DFT results

chalcopyrite AgGaSe2 (I-42d); DFT (LDA) (remark: doubtful: it includes the strain energy of another functional's geometry); E_form: -0.39 eV atom⁻¹; vs measured: formation enthalpy -0.6203 eV/atom (298 K, EMF)
WZrC2 (P-6m2), (11-20)-oriented surface, 4.6-Å-thick slab; DFT (PBE); E_vac − EF: 3.64 eV
Cd2PI (R3m), (11-20)-oriented surface, 8.7-Å-thick slab; DFT (r2SCAN); theoretical band-gap energy: 1.78 eV
ZnBaAsF (P4/nmm), (100)-oriented surface, 8.4-Å-thick slab; HSE06@PBE; theoretical band-gap energy: 1.70 eV
In (R-3m), (0001) surface, 5.7 Å film; DFT (PBE); surface energy γ: 0.32 J m⁻²; vs measured: In (I4/mmm): mean surface energy 0.63 J/m² (generally measured just below the melting point)
Ga4AlPN4 (Imm2); DFT (PBEsol); atomic volume: 12.7 Å³ per atom
Ag2SrSi2 (I4/mmm), (100)-oriented surface, 6.5-Å-thick slab; DFT (PBEsol); E_vac − EF: 3.62 eV
PtSnSe4 (P2/m), point defect Zr(Sn), substitution level 1/4; SevenNet-l3i5 (machine-learned potential) (remark: doubtful: it includes the strain energy of another functional's geometry); ΔE_sub: -2.66 eV
ZnCdSSe (P3m1), (11-20)-oriented surface, 6.2-Å-thick slab; DFT (PBE); EA: 3.95 eV
ordered Hg0.8Zn0.2Se (R3m), (11-20)-oriented surface, 8.5-Å-thick slab; DFT (PBEsol); EA: 4.67 eV
gray arsenic, point defect H(i)[0], 32 atoms/cell; AM05; theoretical HOMO-LUMO gap: 0.000 eV
ordered W0.5Mo0.5Si2 (Cmme), (110)-oriented surface, 3.9-Å-thick slab; DFT (PBE); E_vac − EF: 4.92 eV
KRbNO8Br (F222); DFT (PBE) (remark: doubtful: the average over energy may be far from the value at the Fermi level itself, and can even change the other way); D(E) averaged from about 0.4 eV below to about 0.4 eV above EF: 0.631 states/eV per atom
AlGaIn2O6 (P-6m2), point defect Pb(Al), substitution level 1/4; DFT (PBEsol) (remark: doubtful); net spin magnetic moment per cell: 0.129 Bohr magnetons; largest atomic spin magnetic moment: 0.030 Bohr magnetons
FeBi2ScO6 (R3), point defect V(Bi)[0] (site 2 of 2), relative to the pure elements, supercell of 30 atoms; WC (remark: not the ground state; doubtful: it includes the strain energy of another functional's geometry); ΔEf: 3.57 eV
ordered Mg0.75Zn0.25O (P4/mmm); r²SCAN+D4; theoretical band-gap energy: 3.42 eV
AlFeF5 (Immm); RPBE; net magnetization: 0.57 μ_B/atom
NiRuGe4 (R-3m), point defect V(Ni)[0], 24 atoms/cell; DFT (PBEsol); average displacement of first-nearest-neighbor atoms away from the defect site: 0.015 Å; largest host-atom relaxation distance: 0.366 Å
WNbS2Se2 (P-6m2), point defect Nb(W)[0], relative to the pure elements, supercell of 24 atoms; rev-vdW-DF2; ΔEf: -1.10 eV
cubic perovskite potassium trifluoronickelate (Pm-3m), point defect Au(Ni), substitution level 1/6; DFT (PBE); net spin magnetic moment per cell: 1 Bohr magnetons; largest atomic spin magnetic moment: 1.533 Bohr magnetons
LiCuClBr (P3m1), (11-20) surface, 5.8 Å film; WC; ionisation energy: 4.75 eV
ReMoS4 (Cm), two-dimensional crystal, 2-layer stack; DFT (LDA); E_vac − EF: 4.68 eV
rutile-type iridium dioxide; PET-MAD-S 1.6 (machine-learned potential); atomic volume: 10.6 Å³ per atom; vs measured: volume 10.68 Å³/atom (diffraction)
Al2RhIr (P4/mmm), point defect V(Al)[0], 32 atoms/cell; DFT (PBEsol); D(E) averaged from about 0.4 eV below to about 0.4 eV above EF: 0.167 states/eV per atom
BiSbSeTe2 (R3m), sheet, 1 layer; PBE+D3(BJ); cleavage energy Ecl: 0.46 J m⁻²
CoAgSi4 (R-3m), (11-20) surface, 7.6 Å film; DFT (PBE); D(E) averaged from about 0.2 eV below to about 0.2 eV above EF: 0.298 states/eV per atom
ordered Sn0.5Si0.5O2 (P-42_1m), point defect Sn(Si)[0], relative to the pure elements, supercell of 24 atoms; DFT (PBE); ΔEf: 3.34 eV
GaIn5As3Sb3 (Pm); PET-MAD-S 1.6 (machine-learned potential); polycrystalline shear modulus in the Voigt-Reuss-Hill approximation: 23.56 GPa; Young's modulus E in the Hill approximation: 61.00 GPa
SnGeSeTe (Pmm2), (001) biaxial strain ε∥ = -0.75%, ordered-cell indexing; DFT (PBEsol); lattice parameter a: 4.122 Å; b: 5.866 Å; length of lattice vector c: 4.490 Å
In3AlPAs3 (R3m); DFT (LDA); lattice parameter a: 4.162 Å; length of lattice vector c: 40.79 Å
ordered GeS0.75Se1.25 (C2), (100)-oriented surface, 10.2-Å-thick slab; DFT (PBE); ionisation energy: 5.65 eV
Co (Fm-3m); WC; atomic volume: 10.5 Å³ per atom; vs measured: volume 11.13 Å³/atom (diffraction)